DFT results

SnHgSr2 (Fm-3m); hybrid DFT (HSE06); computed least direct gap 0.58 eV
BiBaLi (P63/mmc); hybrid DFT (HSE06); computed least direct gap 1.16 eV; density 5.88 g/cm³; energy above competing phases -66 meV/atom
BiTlCs2Br6 (Fm-3m); hybrid DFT (HSE06); computed least direct gap 2.12 eV
Zn3MgTe4 (Pmn21); hybrid DFT (HSE06); computed least direct gap 2.50 eV [experimental value: Zn3MgTe4 (alloy, F-43m): band gap 2.4 eV (UV-vis-NIR transmittance)]
(AsBr3)2(As4O4Se2) (C2); hybrid DFT (HSE06); computed least direct gap 3.36 eV
GaAsO4 (P-421m); r2SCAN+rVV10; computed least direct gap 1.55 eV
Fe4K3Cl12 (P1); r2SCAN+U+rVV10; computed least direct gap 1.36 eV
Cs2Au2SeS (Amm2); hybrid DFT (HSE06); computed least direct gap 2.91 eV
wolframite-type NbFeO4; hybrid DFT (HSE06); computed least direct gap 3.85 eV [experimental value: optical gap 2.04 eV (monoclinic, powder, diffuse reflectance)]
ZnBa2TeO6 (R-3m); hybrid DFT (HSE06); computed least direct gap 4.06 eV; density 6.64 g/cm³; energy above competing phases -30 meV/atom
CaNbF7 (Pmmn); hybrid DFT (HSE06); computed least direct gap 6.84 eV; density 3.19 g/cm³
Na3AsF6 (C2/m); hybrid DFT (HSE06); computed least direct gap 6.56 eV
ScLiS2 (P4/mmm); hybrid DFT (HSE06); computed least direct gap 0.93 eV
CuDyOSe (P4/nmm); r2SCANh (remark: 4f levels left out); computed least direct gap 2.40 eV
TlBa2YCu2O7 (P4/mmm); DFT (r2SCAN); computed least direct gap 0.90 eV
Tl2F3 (P21/c); r2SCAN+rVV10; computed least direct gap 3.08 eV
BiBO3 (P63mc); hybrid DFT (HSE06); computed least direct gap 4.74 eV
RbPF6 (Cmc21); hybrid DFT (HSE06); computed least direct gap 9.88 eV
BeMnSrAs2 (P4/nmm); hybrid DFT (HSE06); computed least direct gap 1.17 eV
Ga6IrRe (Pmn21); hybrid DFT (HSE06); computed least direct gap 1.34 eV
RuFeSr2O6 (C2/m); r2SCAN+U; computed least direct gap 1.18 eV
LaOF (P-62m); DFT (r2SCAN); computed least direct gap 3.40 eV
LuKO2 (P63/mmc); hybrid DFT (HSE06); computed least direct gap 5.42 eV
LuOF (R-3m); HSE06+D3; computed least direct gap 7.09 eV; density 9.48 g/cm³; energy above competing phases 10 meV/atom
NdLiO2 (R-3m); hybrid DFT (HSE06) (remark: 4f levels left out); computed least direct gap 5.79 eV
H3Cl3O2 (Cm); rev-vdW-DF2; computed least direct gap 2.36 eV
Ag3CsSe2 (P-3m1); DFT-PBE; computed least direct gap 2.26 eV
MnBeSr2N4 (Cmc21); DFT (r2SCAN); computed least direct gap 0.19 eV
Ca4TiN4 (P-1), no spin; DFT-PBE; computed least direct gap 1.13 eV
Th3Pb7Si6O25 (P3); hybrid DFT (HSE06); computed least direct gap 4.05 eV
CoSeCl (C2/m); hybrid DFT (HSE06); computed least direct gap 2.43 eV
MgErF5 (Immm); hybrid DFT (HSE06) (remark: 4f levels left out); computed least direct gap 9.86 eV